Calculated properties

Crystal	Symmetry	System	Theory	Computed energy gap [eV]	observed
Si3Se4	C2/m	-	hybrid DFT (HSE06)	0.00	-
L12-ordered CrPt3	-	-	v2-sregTM	0.00	-
Hg6Se5S	C2	-	GW (G0W0 from r2SCAN)	1.73	-
TiTaNbAl	F-43m	on the lattice of TiTaMoAl	SOGGA	0.00	-
rhombohedral Ta2Nb3Ge	R-3m	-	hybrid DFT (HSE06)	0.00	-
triclinic ordered AgInSe0.5S0.5Te	P1	-	hybrid DFT (HSE06)	1.04	-
B1 HfC	-	+1% biaxial strain in the (111) plane	HISS+SOC	0.00	-
trigonal Rh3Ge2	P-3m1	-	hybrid DFT (HSE06)	0.00	-
tetragonal Li2ZnGeSe4	I-42m	-	DD-PBE0	2.44	Li2ZnGeSe4 (Pc): band gap = 2.5 eV (powder, diffuse reflectance)
monoclinic ScInNb2S8	P2	-	DFT (r2SCAN)	0.50	-
hexagonal Zn2NiSi	P6_3/mmc	-	hybrid DFT (HSE06)	0.00	-
MgCd2HgSe4	I-42m	-	DFT (r2SCAN)	1.12	-
monoclinic Ga2SeTe2	Cc	-1% biaxial strain in the (010) plane	sX-LDA	1.63	unstrained Ga2SeTe2 (defect zincblende, vacancies without long-range order, F-43m): band gap = 1.27 eV (optical transmission and reflectance)
tetragonal BeZn3Te4	P-4m2	+2.4% biaxial strain in the (100) plane	OFR2	1.61	-
rhombohedral Al2CO	R-3m	+3% biaxial strain in the (11-20) plane, other dimensions held	M06	2.29	-
monoclinic Li3Au3H4F2	Cm	-	hybrid DFT (HSE06)	2.02	-
tetragonal Au4Sn3	I4/mmm	-	DFT (PBEsol)	0.00	-
CsPbTlCl6	P312	+2% biaxial strain in the (11-20) plane	DFT (LDA)	1.99	-
BaMgBiF	P4/nmm	+2% biaxial strain in the (001) plane	MN15-L	0.96	unstrained BaMgBiF (LaOAgS-type (1111) tetragonal, P4/nmm): band gap = 0.9 eV (powder, diffuse reflectance)
chalcopyrite MgSiP2	-	+1% uniaxial strain along [100]	MS-PBEl	1.70	unstrained MgSiP2 (chalcopyrite, I-42d): band gap = 2.03 eV (298 K, pseudodirect, E perpendicular to c, photoconductivity)
zincblende MgSe	-	+3% biaxial strain in the (001) plane, other dimensions held	r2SCAN+D3(BJ)	3.08	unstrained MgSe (zinc blende, F-43m): band gap = 4.05 eV (300 K)
rhombohedral ordered CuS0.5Te0.5	R3m	-	mBEEF	0.00	-
cubic Sr2Sn	Fm-3m	at 8 GPa	r2SCANh	0.79	-
orthorhombic Pt3Au6Zn2Hg	Cmm2	-	DFT (r2SCAN)	0.00	-
orthorhombic ordered Sc0.5Al0.5N	Pmc2_1	-	hybrid DFT (HSE06)	2.79	-
orthorhombic CsRbSbF5	Amm2	+1.6% biaxial strain in the (100) plane, other dimensions held	DSH	8.58	-
wurtzite-kesterite Ag2ZnSnS4	-	-	hybrid DFT (HSE06)	1.83	-
tetragonal RbCo2P2	I4/mmm	on the lattice of CsCo2P2	hybrid DFT (HSE06)	0.00	-
TaC2	P6/mmm	on the lattice of TaB2	HSEsol	0.00	-
Mg6SO3Se2	P1	+2% biaxial strain in the (100) plane	r2SCAN+rVV10	2.14	-
YZrSb	P4/nmm	-	hybrid DFT (HSE06)	0.00	-
ScAl3N4	Pm	-	RS-DDH	5.33	-